Task: estimate the hybrid DFT (HSE06) result for pyrochlore Lu2V2O7.
Answer: theoretical least direct gap 2.41 eV, density 7.74 g/cm³ and energy above competing phases 41 meV/atom

Task: estimate the r2SCAN+rVV10 result for Hg2Zn3Sn5P10 (Fdd2).
Answer: theoretical least direct gap 0.79 eV

Q: What does hybrid DFT (HSE06) give for AlGeTe (P-3m1)?
A: The theoretical least direct gap is 1.18 eV and the theoretical band gap with spin-orbit coupling is 1.11 eV.

Q: What does HSE06+D3 give for SnICl (Pnma)?
A: The theoretical least direct gap is 3.11 eV, the theoretical band gap with spin-orbit coupling is 2.89 eV, the density is 5.22 g/cm³ and the energy above competing phases is -19 meV/atom.

Task: estimate the hybrid DFT (HSE06) result for Fe2Ga2S5 (P-3m1).
Answer: theoretical least direct gap 2.08 eV

Task: estimate the hybrid DFT (HSE06) result for SrW6O12 (R-3).
Answer: theoretical least direct gap 3.05 eV

Q: What does hybrid DFT (HSE06) give for SrHfN2 (P4/nmm)?
A: The theoretical least direct gap is 2.60 eV and the theoretical band gap with spin-orbit coupling is 2.52 eV.

Task: estimate the hybrid DFT (HSE06) result for potassium disulfide (P-62m).
Answer: theoretical least direct gap 2.95 eV

Task: estimate the hybrid DFT (HSE06) result for LaAlBr6 (P4122).
Answer: theoretical least direct gap 4.89 eV

Task: estimate the hybrid DFT (HSE06) result for Hf3Zr3Ta2O6N2S8 (P1).
Answer: theoretical least direct gap 3.43 eV

Q: What does hybrid DFT (HSE06) give for Ra2PbO4 (I4/mmm)?
A: The theoretical least direct gap is 3.00 eV, the theoretical band gap with spin-orbit coupling is 2.24 eV, the density is 9.27 g/cm³ and the energy above competing phases is -36 meV/atom.

Task: estimate the hybrid DFT (HSE06) result for Mg2CdZnS4 (I-42m).
Answer: theoretical least direct gap 3.47 eV and theoretical band gap with spin-orbit coupling 3.45 eV

Q: What does hybrid DFT (HSE06) give for Mg4Se3S (Cmmm)?
A: The theoretical least direct gap is 2.79 eV and the theoretical band gap with spin-orbit coupling is 2.60 eV.

Measurements on BaZrO3 (Pm-3m) find a smallest direct gap of 4.89 eV (cubic perovskite, UV-visible transmittance).
Task: estimate the hybrid DFT (HSE06) result for cubic perovskite barium zirconate.
Answer: theoretical least direct gap 4.97 eV

Task: estimate the hybrid DFT (HSE06) result for Al5O6(AsO4) (Pmn21).
Answer: theoretical least direct gap 5.83 eV

Task: estimate the hybrid DFT (HSE06) result for Tl2TiO3 (Pnma).
Answer: theoretical least direct gap 2.86 eV and theoretical band gap with spin-orbit coupling 2.72 eV